{"compound": "alpha-copper(I) azide", "system": "on the r2SCAN structure", "method": "an optimally tuned hybrid with spin-orbit coupling", "theoretical energy band gap [eV]": 2.96, "measured": "band gap 4.17 eV"}
{"compound": "Ba₃Ta₂Se₉", "space_group": "P2₁/c", "method": "PBE+D3", "theoretical energy band gap [eV]": 1.14, "measured": "band gap 1.6 eV (monoclinic Ba3TM2Se9 type, powder, 298 K, UV-vis diffuse reflectance)"}
{"compound": "La₃CuGeSe₇", "space_group": "P6₃", "system": "on the r2SCAN+rVV10 structure", "method": "B3LYP", "theoretical energy band gap [eV]": 2.52, "measured": "band gap 2.0 eV (hexagonal, approximate value)"}
{"compound": "orthorhombic perovskite barium zirconium sulfide", "method": "BEEF-vdW", "theoretical energy band gap [eV]": 1.17, "measured": "band gap 1.78 eV (powder, diffuse reflectance)"}
{"compound": "kesterite-type CZGSe", "method": "r2SCAN0", "theoretical energy band gap [eV]": 2.13, "measured": "band gap 1.38 eV (powder, diffuse reflectance)"}
{"compound": "CeWO₄Cl", "space_group": "Pc", "method": "PBE+D3", "theoretical energy band gap [eV]": 0.00}
{"compound": "P₂Se₅ (phosphorus pentaselenide)", "space_group": "P2₁/c", "method": "OFR2", "theoretical energy band gap [eV]": 1.15}
{"compound": "lacunar spinel AlV₄S₈", "space_group": "F4̄3m", "system": "on the r2SCAN structure", "method": "DFT-HSE06", "theoretical energy band gap [eV]": 0.24}
{"compound": "Na₃Li(SO₄)₂·6H₂O", "space_group": "R3c", "method": "HSE06+D3", "theoretical energy band gap [eV]": 7.26}
{"compound": "KEuGeS₄", "space_group": "P2₁", "method": "B3LYP", "theoretical energy band gap [eV]": 1.16, "measured": "band gap 1.71 eV (monoclinic)"}
{"compound": "B2 thallium(I) chloride", "system": "on the r2SCAN+rVV10 structure", "method": "LAK", "theoretical energy band gap [eV]": 2.71, "measured": "band gap 3.2 eV (cubic)"}
{"compound": "chalcopyrite ZnSiP2", "space_group": "I-42d", "method": "PBE+D3", "theoretical energy band gap [eV]": 1.27, "measured": "band gap 2.13 eV (chalcopyrite, 300 K, pseudodirect, undoped)"}
{"compound": "Ba₄Ge₃S₉Cl₂", "space_group": "P6₃", "system": "on the r2SCAN+rVV10 structure", "method": "G0W0@r2SCAN, plus r2SCAN's shift by spin-orbit coupling", "theoretical energy band gap [eV]": 4.47, "measured": "band gap 2.91 eV (hexagonal)"}
{"compound": "TiS₃ (titanium trisulfide)", "space_group": "P2₁/m", "system": "on the r2SCAN+rVV10 structure", "method": "G0W0@HSE06", "theoretical energy band gap [eV]": 1.28, "measured": "band gap 1.3 eV"}
{"compound": "RbAg₂SbS₄", "space_group": "P3₂21", "system": "on the r2SCAN+rVV10 structure", "method": "r2SCAN+rVV10's gap plus its shift to 300 K, by r2SCAN's harmonic phonons, and in part a learned potential's expansion of a structure that it relaxed and DFT didn't", "theoretical energy band gap [eV]": 0.87}
{"compound": "Pb₄Ga₄GeS₁₂", "space_group": "P4̄2₁c", "method": "optB86b-vdW", "theoretical energy band gap [eV]": 2.17, "measured": "band gap 2.35 eV (tetragonal, approximate)"}
{"compound": "hexagonal gallium(II) sulfide", "system": "on the r2SCAN+rVV10 structure", "method": "G0W0@PBE", "theoretical energy band gap [eV]": 2.59, "measured": "band gap 2.5 eV"}
{"compound": "tetragonal lanthanum oxychloride", "space_group": "P4/nmm", "system": "on the r2SCAN structure", "method": "DD-r2SCANH with spin-orbit coupling", "theoretical energy band gap [eV]": 6.67}
{"compound": "defect chalcopyrite cadmium indium telluride", "system": "on the r2SCAN+rVV10 structure", "method": "GLLB-SC", "theoretical energy band gap [eV]": 1.65, "measured": "band gap 1.15 eV (293 K, indirect, unpolarized, optical absorption)"}
{"compound": "SiI₄ (tetraiodosilane)", "space_group": "Pa3̄", "method": "B3LYP", "remark": "it relaxed far from the starting structure", "theoretical energy band gap [eV]": 4.37}
{"compound": "K₃NaSn₃Se₈", "space_group": "P4/nbm", "method": "rVV10", "theoretical energy band gap [eV]": 1.11, "measured": "K3NaSn3Se8 (tetragonal): band gap 2.2 eV"}
{"compound": "K₂PdSe₁₀", "space_group": "Pbam", "system": "on the r2SCAN+rVV10 structure", "method": "r2SCANh", "theoretical energy band gap [eV]": 1.56}
{"compound": "cubic Y2O3", "space_group": "Ia-3", "method": "r2SCAN0", "theoretical energy band gap [eV]": 6.73, "measured": "band gap 5.6 eV (approximate value)"}
{"compound": "MgNb₂O₆ (magnesium niobate)", "space_group": "Pbcn", "method": "r2SCAN0", "theoretical energy band gap [eV]": 6.41, "measured": "optical gap 4.2 eV (single crystal, 15 K, optical absorption edge)"}
{"compound": "EuBiW₂O₉", "space_group": "Pnma", "method": "DFT-HSE06", "theoretical energy band gap [eV]": 2.76}
{"compound": "bromellite (beryllia)", "method": "revTPSS", "theoretical energy band gap [eV]": 7.43, "measured": "band gap 10.6 eV"}
{"compound": "RbBa₂P₅O₁₅", "space_group": "Pc", "method": "HSE06+D3", "theoretical energy band gap [eV]": 7.28}
{"compound": "Li₂MoO₃(TeO₃)", "space_group": "P2₁/c", "system": "on the r2SCAN structure", "method": "r2SCANh", "theoretical energy band gap [eV]": 4.10}
{"compound": "defect stannite HgIn₂Te₄", "system": "on the r2SCAN+rVV10 structure", "method": "HISS", "theoretical energy band gap [eV]": 1.45, "measured": "band gap 0.9 eV (defect stannite, single crystal, 300 K, direct, E perpendicular to c, electroreflectance)"}
{"compound": "Ba2GdInSe5", "space_group": "Cmc21", "method": "LAK", "theoretical energy band gap [eV]": 1.78, "measured": "band gap 2.24 eV (diffuse reflectance)"}
{"compound": "iseite (Mn₂Mo₃O₈)", "system": "on the r2SCAN+U structure", "method": "r2SCAN0", "theoretical energy band gap [eV]": 3.62}
{"compound": "In₆S₇ (hexaindium heptasulfide)", "space_group": "P2₁/m", "system": "on the r2SCAN structure", "method": "G0W0@PBE", "theoretical energy band gap [eV]": 0.95, "measured": "band gap 0.75 eV (intrinsic dark conductivity)"}